Within PBEsol, tetragonal GaVO4 (gallium vanadium oxide) (I-4) is found to have a computed smallest direct gap of 3.686 eV.
When unstrained CdSe (hexagonal, P63mc) is measured, the band gap is 1.8 eV. tetragonal CdSe (cadmium selenide) (P4_2/mnm) (shear strain of +3.6% between the [110] and [001] directions) was studied in r2SCAN, where its computed band gap equals 1.16 eV.
Within PBEsol, Mg4SnS3Se2 (Imm2) is found to have a volume of 20.0 Å³/atom.
In6GaAs3Sb4 (Cm) (at 2 GPa) was studied in HSE06, where its computed smallest direct gap equals 0.297 eV.
tetragonal ordered BeCd0.5Hg0.5Te2 (I-4) was studied in PBEsol, where its lowest optical phonon at the zone centre (negative if imaginary) equals 39.07 cm⁻¹.
MgPb2SnS4 (C2/m) was studied in LDA (remark: doubtful: the gap is so narrow that the bands may be inverted), where its hole mass (harmonic mean over directions) equals 0.220 m_e.
Within DD-RSH-CAM, CaMgO2 (Pmmn) (+2.4% biaxial strain in the (001) plane, other dimensions held) is found to have a computed band gap of 7.13 eV.
LiCd2InTeSe3 (Cm) was studied in HSE06, where its mean distance from Te to its 4 nearest neighbours equals 2.788 Å and its mean distance from Se to its 4 nearest neighbours equals 2.631 Å.
orthorhombic AgSbS (Pmn2_1) was studied in WC (remark: doubtful: it includes the strain energy of another functional's geometry), where its formation energy equals -0.05 eV/atom.
Ti4W5 (P-3m1) was studied in PET-OMat-S (machine-learned potential), where its lowest optical phonon at the zone centre (negative if imaginary) equals 68.09 cm⁻¹.
Within DD-r²SCANH, thortveitite (Sc2Si2O7) (C2/m) is found to have a computed smallest direct gap of 8.279 eV.
Within PET-OMat-S (machine-learned potential), CsRbLi2BrCl3 (Cm) is found to have a shear modulus (Hill average) of 8.57 GPa, a Young's modulus (Hill average) of 21.77 GPa, a highest zone-centre vibration of the computed cell of 348.7 cm⁻¹, an energy of mixing from CsRbLi2Br4 and CsRbLi2Cl4 in the Amm2 structure of 8.694 meV/atom, a Poisson's ratio (Hill average) of 0.271 and a longitudinal speed of sound in a polycrystal of 3.100 km/s.
Within PBEsol, tetragonal intermetallic BaRuGa3 (I4mm) is found to have a resistivity times mean free path, ρλ (in the basal plane) of 19.11 10⁻¹⁶ Ω m², a resistivity times mean free path, ρλ (along c) of 29.52 10⁻¹⁶ Ω m², a Poisson's ratio (Hill average) of 0.310, a longitudinal speed of sound in a polycrystal of 3.519 km/s, a transverse speed of sound in a polycrystal of 1.846 km/s and an elastic Debye temperature of 218.6 K.
Within Stillinger-Weber (force field), monoclinic ordered Hg0.25Zn0.75S0.5Se0.5 (Pm) (ε_[100] = +3%, uniaxial) is found to have an energy relative to the unstrained cell of 6.020 meV/atom and a uniaxial stress, positive in tension of 2.887 GPa.
Measurements on AlPS4 (P222) find a volume of 23.99 Å³/atom (diffraction). Within PET-OMAD-S+D3(BJ) (machine-learned potential), tetragonal AlPS4 (I-4) is found to have a volume of 20.5 Å³/atom.
Within PBEsol, tetragonal intermetallic Pt5InGa (P4/mmm) (remark: without LO-TO splitting) is found to have a highest zone-center phonon of 248 cm-1.